DFT results

Formula, Space group, System, Functional, Remark, Result, expt.
"GaAs grown in a hydrogen ambient (10^−3.5 bar, 1000 °C, anion share 0.5) with Be at a doping level of 10^19.9 cm⁻³ and given a post-growth anneal at 350 °C", -, -, HSE (33% exact exchange) defect energies in mass action, "in holes, at the solubility limit", base-10 logarithm of the doping limit per cm³ 20.24, -
(211)-oriented cubic Ac1 Co1 O3 surface, No. 221, -, r²SCAN, -, surface energy σ 1.1 J/m^2, -
K4Mo3O10(OH)2, P1, -, r²SCAN, -, electronic dielectric permittivity εel (r2SCAN meta-GGA) 2.63, -
monoclinic H2 N2 Th1, No. 11, -, r2SCAN+rVV10, -, volume per atom 11 Å^3/atom, -
(100)-oriented triclinic Ru1 Sb2 Te1 surface, No. 2, -, r2SCAN+rVV10, may be polar, surface energy σ 1.1 J/m^2, -
"Si-doped AlGaN (90% Al, [Si] = 10^17.6 cm⁻³) grown at 1120 °C with Δμ(N) = −0.18 eV", -, -, "Our DFT code (r2SCAN, Freysoldt)", -, log₁₀(n/cm⁻³) 16.46; supersaturation of the n-type dopant 0.0744 eV, -
"NV⁻ centre with a double Ge cap in 3C-SiC strained by (0, +0.6, 0)% at a ¹³C abundance of 0.9% and a ²⁹Si abundance of 0.9%", -, -, VASP (HSE06) and PyCCE, -, number of nuclear memories per center 0.198; inhomogeneous dephasing time T2* 5.19 µs; Hahn-echo coherence time T2 3.10 ms, -
Cs2Cd2O3, P21/m, -, r2SCAN+rVV10, -, E_f -1.3 eV per atom, -
monoclinic O5 Se1 Y2, No. 11, -, r2SCAN+rVV10, -, density 4.69 g/cm^3; cohesive energy 6.04 eV per atom, -
Ba7Ag4Ge6, Cmmm, -, PBE, -, calculated energy band gap 0.0 eV, -
rhombohedral Ca1 Co3, No. 166, -, r²SCAN, -, density 6.05 g/cm^3; energy relative to the most stable decomposition products 121 meV per atom; cohesive energy 3.94 eV per atom; total DOS at the Fermi energy 0.54 per eV per atom, -
Al in Si(001) at +1% strain under As at Δμ = −0.08 eV, -, -, our DFT code (LDA), -, surface formation energy 0.519 J/m^2; chemical potential for surface clearing -0.913 eV; mean surface stress τ 1.95 N/m; distance in μ from phase coexistence 0.83 eV; segregation energy E_seg -0.532 eV, -
rhombohedral O2 Rb1 Tm1, No. 166, -, r²SCAN, -, volume per atom 16 Å^3/atom, volume = 16.57 Å³/atom (diffraction)
orthorhombic B2 O6 Zn3, No. 58, -, HSE06, -, calculated energy band gap 4.8 eV, -
hexagonal Al1 Pd2 Ti1, No. 194, non-spin-polarized, r²SCAN, -, density 7.75 g/cm^3; cohesive energy 4.84 eV per atom; total DOS at the Fermi energy 0.797 per eV per atom, -
LiLaSb, F-43m, (331) surface, r²SCAN, -, surface energy σ 0.5 J/m^2, -
Cd2ZnCl6, P-31m, -, r2SCAN+D4, -, "m*_DOS,e 0.27 m₀; minimum interband spacing to the next-higher band over near-edge electron states 2.56 eV; electron effective mass in the lightest direction 0.27 m₀; m*e along the heaviest axis 0.28 m₀; energy of the next band above the CBM at the same k-point, relative to the CBM 2.64 eV; hole DOS mass 8.98 m₀", -
CsPt2Ge2, I4/mmm, (001) surface, PBE, -, vacuum work function 1.7 eV, -
GdCu4Al8, I4/mmm, interstitial H, r²SCAN, -, H binding energy (one added atom) -0.71 eV; lattice volume expansion due to a single hydrogen interstitial 2.6 Å^3; change in total magnetization of the cell upon insertion of one H atom 14.54 μ_B, -
orthorhombic Mo1 Na1 Nb1 O6, No. 46, "ion: Na, by: vacancy", the learned potential PET-MAD (on structures that it relaxed and DFT didn't), -, MLIP energy barrier for sodium migration via the vacancy mechanism 0.25 eV; Na vacancy migration barrier for 3D diffusion (machine-learning potential) 0.39 eV, -
SiO2 of zeolite framework type ATO at a temperature of 340 K and a pressure of 8 bar, -, "binary Xe/Kr, y_Xe = 20%", VASP (PBE-D3), -, sorption selectivity 16.4, -
ErTaOs2, P4/mmm, -, r²SCAN, -, E_f -0.4 eV per atom, -
orthorhombic Ba1 In1 Lu1 O4, No. 62, -, r2SCAN+rVV10, -, Eb (hydrogenic donor) 28.66 meV; effective Bohr radius of a hydrogenic donor 16.5 angstrom; effective static dielectric constant seen by a point charge 15.1, -
CsWO3(OH), P21, -, HSE06, -, calculated energy band gap 6.1 eV, -
rhombohedral B1 O3 Rh1, No. 167, -, r2SCAN+rVV10, -, density 6.01 g/cm^3; energy relative to the most stable decomposition products -40 meV per atom; cohesive energy 5.94 eV per atom, -
Na3ScBr6, P-31c, -, HSE06, -, calculated energy band gap 4.9 eV, -
cubic H1 Pb1 Sc3, No. 221, -, r2SCAN+rVV10, -, magnetic moment 0.7 μB per atom, -
Pt2AuGa, P4/nmm, -, r²SCAN, -, magnetic moment 0.0 μB per atom, -
tetragonal La3 Si2, No. 127, -, PBE, -, density 5.62 g/cm^3; energy relative to the most stable decomposition products 1 meV per atom; cohesive energy 5.00 eV per atom; total DOS at the Fermi energy 1.27 per eV per atom, density = 5.633 g/cm³ (X-ray)
(0001)-oriented trigonal Cl12 Pb1 Zn4 surface, No. 149, -, band alignment in G0W0 (on r2SCAN's bands), -, "ionization energy (G0W0) 9.58 eV; E_vac − E_CBM (G0W0, most stable face) 6.04 eV", -
tetragonal La1 Rh2 Si2, No. 139, -, r²SCAN, -, volume per atom 18 Å^3/atom, -
trigonal Ca4 Li2 O5, No. 164, -, r²SCAN, -, density 3.13 g/cm^3; energy relative to the most stable decomposition products 13 meV per atom; cohesive energy 5.20 eV per atom, -